Computed values

## MgCu₂SiTe₃Se (Cm)
DFT (LDA) results
cell volume per atom: 25.4 A^3/atom

## Mg₂NiPd (Fm3̄m)
vdW-DF2 results
cell volume per atom: 16.1 A^3/atom

## Ta₅W₂ (R3̄m)
EAM (force field) results
cell volume per atom: 17.3 A^3/atom

## CdSiS₃ (R3̄)
DFT (r2SCAN) results
cell volume per atom: 19.0 A^3/atom

## FePtNi (I4mm)
DFT-PBEsol results
cell volume per atom: 12.4 A^3/atom

## LiYRhP (F4̄3m)
PET-MAD-S 1.6 (machine-learned potential) results
cell volume per atom: 15.9 A^3/atom

## Ba₂Cu₃AgO₄ (C2/m), under uniaxial strain of +2% in the [010] direction
PET-OMAD-S (machine-learned potential) results
cell volume per atom: 16.8 A^3/atom

## Ba₃Ti₂O₇ (Fmm2), under uniaxial strain of -2.25% in the [010] direction
rigid-ion Morse (force field) results
remark: doubtful
cell volume per atom: 14.2 A^3/atom

## Y₃Au₂Ga (P4/mmm)
DFT (LDA) results
cell volume per atom: 21.6 A^3/atom

## Mg₆SSe₂Te₃ (Pm)
DFT (LDA) results
cell volume per atom: 28.5 A^3/atom

## CaScTaIr₂ (I4̄m2)
DFT (r2SCAN) results
cell volume per atom: 20.9 A^3/atom

## AlN
DFT (LDA) results
cell volume per atom: 10.2 A^3/atom
experiment: volume = 10.43 Å³/atom (diffraction)